Computed values

With PW91, we obtain for Pb2Ag2CTe (P-6m2) (on the lattice of Ba2Ag2CTe) a DOS within ~0.2 eV of E$_F$ of 0.360 states/eV per atom.
Calculations on CuSe (P4$_2$/mmc, No. 131) with r2SCAN yield a DOS within ~0.2 eV of E$_F$ of 0.344 states/eV per atom and an avg. Fermi velocity v$_F$ of 7.478 10⁵ m/s.
With PBE+D2, we obtain for CoNiAl (P3m1, No. 156) a DOS within ~0.2 eV of E$_F$ of 0.954 states/eV per atom, an avg. Fermi velocity v$_F$ of 2.304 10⁵ m/s, a DOS spin polarization near E$_F$ of -41.69 % and a largest atomic spin magnetic moment of 1.417 μ_B.
Calculations on Pt$_3$Fe (Cmmm, No. 65) ((001) plane strained biaxially by +4.5%, remaining dimensions unchanged) with PBE yield a DOS within ~0.2 eV of E$_F$ of 1.041 states/eV per atom, a DOS spin polarization near E$_F$ of -36.42 % and a largest atomic spin magnetic moment of 3.348 μ_B. As measured, unstrained Pt3Fe (Pm-3m) has an ordered moment of 3.3 μB (for Fe, neutron diffraction).
Calculations on TaNb2N3 (P-6m2) with PBEsol (remark: doubtful) yield a DOS within ~0.2 eV of E$_F$ of 0.090 states/eV per atom.
Calculations on TaSiCSn (Pmm2, No. 25) with PBEsol yield a DOS within ~0.2 eV of E$_F$ of 0.580 states/eV per atom.
Calculations on MgIr$_2$Sn (Fm$\bar{3}$m, No. 225) (using the MgNi$_2$Sn cell parameters) with PBE yield a DOS within ~0.2 eV of E$_F$ of 0.390 states/eV per atom and an avg. Fermi velocity v$_F$ of 3.696 10⁵ m/s.
With r²SCAN+D4, we obtain for BaSi (Cmcm, No. 63) a DOS within ~0.2 eV of E$_F$ of 0.246 states/eV per atom.
With LDA, we obtain for MoCrSe$_6$ (Pm, No. 6) (remark: doubtful) a DOS within ~0.2 eV of E$_F$ of 0.272 states/eV per atom.
Calculations on Fe$_2$CoNi (P3m1, No. 156) with BLYP yield a DOS within ~0.2 eV of E$_F$ of 1.728 states/eV per atom and an avg. Fermi velocity v$_F$ of 2.171 10⁵ m/s.
Calculations on Sn3TlN (Pm-3m) with PBEsol yield a DOS within ~0.2 eV of E$_F$ of 0.585 states/eV per atom.
With PBE, we obtain for PtPdNi$_2$Si$_4$ (Pm, No. 6) ((001) plane strained biaxially by +2%) a DOS within ~0.2 eV of E$_F$ of 0.276 states/eV per atom, an elastic strain energy of 7.682 meV per atom and a mean biaxial stress (tension positive) of 4.476 GPa.